Computed values

Q: What does r2SCAN meta-GGA give for rhombohedral GaSi2P (R3m)?
A: The calculated VBM–CBM gap is 1.03 eV.

Task: estimate the r2SCAN meta-GGA result for AlP (Pbam).
Answer: calculated VBM–CBM gap 2.26 eV
In experiments on AlP (F-43m), the band gap is 2.5 eV.

Q: What does HSE06 hybrid DFT give for wurtzite-derived zinc silicon nitride?
A: The calculated VBM–CBM gap is 4.82 eV.

Task: estimate the HSE06 hybrid DFT result for tetragonal Zn4GeO6 (I-42d).
Answer: calculated VBM–CBM gap 3.30 eV

Q: What does HSE06 hybrid DFT give for monoclinic ordered Cs0.5Rb0.5Sn0.5Si0.5Te2 (P21/c)?
A: The calculated VBM–CBM gap is 1.95 eV.

Task: estimate the HSE06 hybrid DFT result for monoclinic nickel phosphorus triselenide (C2/m).
Answer: calculated VBM–CBM gap 2.42 eV
When NiPSe3 (C2/m) is measured, the optical gap is 1.2 eV.

Q: What does PBE0 give for trigonal NaScTi2O6 (P312)?
A: The calculated VBM–CBM gap is 5.54 eV.

Q: What does r2SCAN meta-GGA give for tetragonal AlIrO4 (I41md)?
A: The calculated VBM–CBM gap is 0.00 eV.

Task: estimate the HSE06+D3 result for orthorhombic Sb2Se2S (Pnma).
Answer: calculated VBM–CBM gap 1.34 eV
Experiment gives Sb2Se2S (alloy, Pnma) a band gap of 1.25 eV (nanostructure, optical absorption).

Task: estimate the G0W0 with spin-orbit coupling result for monoclinic Na4CdP2 (P21/m).
Answer: calculated VBM–CBM gap 1.13 eV

Q: What does HSE06 hybrid DFT give for Ir4ZnGa2Ge3 (P21212)?
A: The calculated VBM–CBM gap is 0.00 eV.

Task: estimate the HSE06 hybrid DFT result for rhombohedral Cu3Mo3AsS3 (R-3).
Answer: calculated VBM–CBM gap 1.33 eV

Q: What does HSE06 hybrid DFT give for TlGaO2 (R32)?
A: The calculated VBM–CBM gap is 3.17 eV.

Task: estimate the DFT (PBEsol) result for W2Tc5Ge2 (I4/mmm).
Answer: calculated VBM–CBM gap 0.00 eV

Task: estimate the r2SCAN+U result for V5O6 (P-1).
Answer: calculated VBM–CBM gap 0.44 eV

Task: estimate the G0W0 with spin-orbit coupling result for hexagonal CsBC5 (P-6m2).
Answer: calculated VBM–CBM gap 0.68 eV